First-principles data

Calculations on the neutral Sn self-interstitial (Sn_i) in CdSnTe2 (R-3m) (28-atom host supercell, chemical potentials taken from the elemental phases) with DFT (PBEsol) yield a ΔEf of 1.70 eV.

Calculations on Sc2Ge2SeS4 (P3m1) with rVV10 (remark: doubtful: the cell and its end members may not have kept one structure) yield an alloy formation enthalpy from the P-3m1 parent compounds Sc2Ge2Se5 and Sc2Ge2S5 of 16.05 meV per atom.

As measured, WSSe (P3m1) has an optical gap of 1.89 eV (film, 1 layer, 4 K, reflectance contrast and photoluminescence). Calculations on As substituting for Se (site 4 of 4) in WSSe (Cm) (25% As) with DFT-LDA yield a computed max. energy gap near EF of 0.624 eV and a computed energy separation between the highest filled and lowest empty states of 0.000 eV.

Calculations on GaIn2As3(11-20) surface (P3m1) (d_slab = 10.7 Å) with r2SCAN meta-GGA yield an electron affinity of 4.05 eV.

With DFT (PBE), we obtain for the (11-20) surface of Mg2PCl (P3m1) (4.0 Å film) a mean NN distance of 2.468 Å, a slab thickness between the outermost nuclei of 2.259 Å and a minimum interatomic distance of 2.448 Å.

With DFT-LDA, we obtain for a neutral Ge monovacancy (V_Ge) (next to 1 Ge and 3 Si) in ordered Si0.5Ge0.5 (P-3m1) (32-atom supercell at -1.2% (0001) epitaxial strain) (remark: doubtful) a net spin magnetization integrated over the cell of 0.000 μ_B.

Calculations on GeSi2N4(010) surface (P2_1/m) (d_slab = 7.4 Å) with HSE06@PBE yield an ionisation energy of 6.65 eV.

Calculations on the (110) surface of BaZnF4 (Cmc21) (4.0 Å film) with DFT (PBEsol) yield an E_surf of 0.45 J/m2.

Calculations on the (10-10) surface of Mg6SeTe5 (P-3m1) (3.6 Å film) with DFT (PBEsol) yield an E_surf of 0.52 J/m2.

With MACE-MPA-0 (machine-learned potential), we obtain for the (11-20) surface of AgAuIn2O4 (P-6m2) (4.9 Å film) an E_surf of 0.80 J/m2.

Calculations on a neutral interstitial O atom (O_i) in TaC (I4/mmm) (32-atom supercell at -1.6% (001) epitaxial strain) with r2SCAN meta-GGA yield an average DOS within approximately ±0.4 eV of the Fermi level of 0.279 states/eV per atom.

With r2SCAN meta-GGA, we obtain for a neutral Hg monovacancy (V_Hg) in HgCuBa2S4 (P4/mmm) (simulation box of 32 atoms) an average displacement of first-nearest-neighbor atoms away from the defect site of 0.326 Å and a maximum host-atom displacement Δr_max of 0.611 Å.

With DFT (PBEsol), we obtain for Nb2CN (R-3m) an enthalpy of formation of -0.96 eV/atom.

As measured, Zr2Si (I4/mcm) has a formation enthalpy of -208.5 kJ/mol, or -0.7203 eV/atom (tetragonal). With DFT (PBEsol), we obtain for Zr2Si (I4/mcm) an enthalpy of formation of -0.85 eV/atom.

With DFT (PBEsol), we obtain for LiNaAg2O2 (C2/c) (remark: doubtful: it includes the strain energy of another functional's geometry) an alloy formation enthalpy from the Ibam parent compounds LiAg3O2 and LiNa3O2 of -81.80 meV per atom.

Calculations on a neutral Se monovacancy (V_Se) (site 1 of 5) in Zn6SSe5 (P3m1) (simulation box of 48 atoms) with PBE0@PBE (remark: doubtful) yield a computed max. energy gap near EF of 2.845 eV.

Calculations on a two-dimensional structure of ordered In0.5Ga0.5Se (P6_3mc) (2 layers thick) with DFT-LDA yield an orientationally averaged effective hole mass (harmonic average) of 1.902 mₑ.

With DFT (PBEsol), we obtain for HgCd2S2Te(11-20) surface (P3m1) (d_slab = 6.4 Å) an ionisation energy of 5.48 eV.

With DFT (PBE), we obtain for Pb2Cd2CuAu (F222) (remark: doubtful) an average DOS within approximately ±0.2 eV of the Fermi level of 0.350 states/eV per atom.

With r2SCAN meta-GGA, we obtain for Sn2CuNi3(11-20) surface (P-6m2) (d_slab = 4.3 Å) (remark: doubtful: it includes the strain energy of another functional's geometry) an E_surf of 0.96 J/m2.

Calculations on a Ga substitutional on Ge (Ga_Ge) in ordered Ge0.1Si0.9 (R3m) (1 out of 4) with SevenNet-l3i5 (machine-learned potential) yield a ΔE_sub of 0.16 eV.

With DFT (PBE), we obtain for NiBaS2(100) surface (P4/nmm) (d_slab = 8.7 Å) a work function of 3.93 eV.

Calculations on NbTaAsP(010) surface (Imm2) (d_slab = 8.5 Å) with DFT (PBEsol) yield a work function of 4.68 eV.

In the lab, PdP2 (C2/c) shows a band gap of 0.65 eV. Calculations on PdP2 (C2/c) with r2SCAN meta-GGA yield a computed band gap Eg of 0.44 eV.